First-principles data

D022 VPd3 (space group I4/mmm), +1% (001) biaxial strain | DFT-PBEsol | volume 14.1 Å³/atom; vs experimental value: unstrained VPd3 (I4/mmm): volume 14.34 Å³/atom (diffraction)
MgLi2SiTe4 (space group I-42m), uniaxial strain ∥ [100]: +2% | DFT (LDA) | volume 28.7 Å³/atom